Simulation summary

Within PET-OMat-S (machine-learned potential), In₅PAs₄ (space group I4/mmm, no. 139) is found to have an atomic volume of 23.3 Å^3/atom.

Zr2TaNbGe2 (space group Immm) (-2.4% biaxial strain in the (001) plane) was studied in DFT (PBEsol), where its atomic volume equals 17.5 Å^3/atom.

LiTaO₃ (lithium metatantalate) (space group Pnma, no. 62) (6 GPa) was studied in DFT (PBEsol), where its atomic volume equals 9.0 Å^3/atom. When LiTaO3 (R3c) at ambient pressure is measured, the volume is 10.57 Å³/atom (293 K, diffraction).

Within PET-OMat-S (machine-learned potential), Sc₂Hf₅ZrN₈ (space group I4/mmm, no. 139) (4 GPa) is found to have an atomic volume of 11.5 Å^3/atom.

Sr₂Pd₃AuBi₄ (space group P-4m2, no. 115) was studied in HISS, where its atomic volume equals 25.9 Å^3/atom.

Mg8SeTe7 (space group Pmm2) (+1.5% uniaxial strain along [010]) was studied in hybrid DFT (HSE06), where its atomic volume equals 32.9 Å^3/atom.

Within DFT (PBEsol), Mn₃Pt (space group P6₃/mmc, no. 194) is found to have an atomic volume of 11.5 Å^3/atom. In the lab, Mn3Pt (Pm-3m) shows a volume of 14.08 Å³/atom (diffraction).

B5AlN4P2 (space group R3) was studied in DFT (r2SCAN), where its atomic volume equals 9.0 Å^3/atom.